Simulation summary

## monoclinic yttrium niobate, Hf substituting for Nb, substitution level 1/4
r2SCAN meta-GGA results
computed largest spacing between adjacent energy levels near the Fermi level: 3.922 eV
computed energy of the lowest unoccupied state relative to the highest occupied state: 0.000 eV
measured: undoped YNbO4 (monoclinic fergusonite, C2/c): band gap = 4.55 eV (powder, UV-vis diffuse reflectance)

## Mg3Cd5Se8 in No. 6, As substituting for Se (site 6 of 6), substitution level 1/16
HLE17 results
computed largest spacing between adjacent energy levels near the Fermi level: 1.092 eV
computed energy of the lowest unoccupied state relative to the highest occupied state: 0.863 eV

## FrVN2 in No. 227
TASK results
computed largest spacing between adjacent energy levels near the Fermi level: 0.897 eV
computed energy of the lowest unoccupied state relative to the highest occupied state: 0.897 eV

## K4Ta3NbO12 in No. 229, neutral K vacancy, 40 atoms per supercell
SCAN+rVV10 results
computed largest spacing between adjacent energy levels near the Fermi level: 2.601 eV
computed energy of the lowest unoccupied state relative to the highest occupied state: 0.000 eV

## Na2TlAs in No. 11, Li substituting for Na (next to 4 As, 5 Na and 3 Tl), substitution level 1/24
HSE06 hybrid DFT results
computed largest spacing between adjacent energy levels near the Fermi level: 0.667 eV
computed energy of the lowest unoccupied state relative to the highest occupied state: 0.667 eV

## BiTlF6 in No. 148
DD-RSH-CAM results
computed largest spacing between adjacent energy levels near the Fermi level: 5.866 eV
computed energy of the lowest unoccupied state relative to the highest occupied state: 5.866 eV

## CsHSe in R3m
r2SCAN+D3(BJ) results
computed largest spacing between adjacent energy levels near the Fermi level: 3.213 eV
computed energy of the lowest unoccupied state relative to the highest occupied state: 3.213 eV

## Ba3SSe2 in No. 15
DFT-LDA results
computed largest spacing between adjacent energy levels near the Fermi level: 2.187 eV
computed energy of the lowest unoccupied state relative to the highest occupied state: 2.187 eV

## Ca2LaNbO6 in No. 146, S substituting for O (next to 2 Ca, 1 La and 1 Nb), substitution level 1/18
TASK results
computed largest spacing between adjacent energy levels near the Fermi level: 3.882 eV
computed energy of the lowest unoccupied state relative to the highest occupied state: 3.882 eV

## arsenic trisulfide (As2S3) in No. 62, Ge substituting for As (5-fold site), doped with 12.5% germanium
rVV10 results
computed largest spacing between adjacent energy levels near the Fermi level: 0.551 eV
computed energy of the lowest unoccupied state relative to the highest occupied state: 0.000 eV
measured: undoped As2S3 (amorphous): optical gap = 2.4 eV (298 K, Tauc gap, approximate, optical absorption)

## Hf3GeO8 in I-42m
GGA-PBEsol results
computed largest spacing between adjacent energy levels near the Fermi level: 4.559 eV
computed energy of the lowest unoccupied state relative to the highest occupied state: 4.559 eV

## CaGa4O7 in C2/c, S substituting for O (site 1 of 4), 1 in 14
evGW@r2SCAN results
computed largest spacing between adjacent energy levels near the Fermi level: 4.437 eV
computed energy of the lowest unoccupied state relative to the highest occupied state: 4.437 eV